Simulation summary

TiTaBa2O6 (P4/mmm) was studied in r2SCAN, where its volume per atom equals 13 Å³/atom.

Within WC, silica (P6322) is found to have a volume per atom of 15 Å³/atom. As measured, SiO2 (P3221) has a volume of 12.56 Å³/atom (298 K, diffraction).